Benchmark for Y3Al2 (P42/mnm)

### Lattice constant c
| source | value | notes |
|---|---|---|
| GGA-PBE | 7.63 Å | calculated |
| measured | 7.648 Å | - |

### Formation energy
| source | value | notes |
|---|---|---|
| r²SCAN | -0.397 eV/atom | calculated |
| measured | -234.4 kJ/mol, or -0.4859 eV/atom | formation enthalpy, Calvet calorimetry |

### Lattice constant a
| source | value | notes |
|---|---|---|
| GGA-PBE | 8.244 Å | calculated |
| measured | 8.239 Å | - |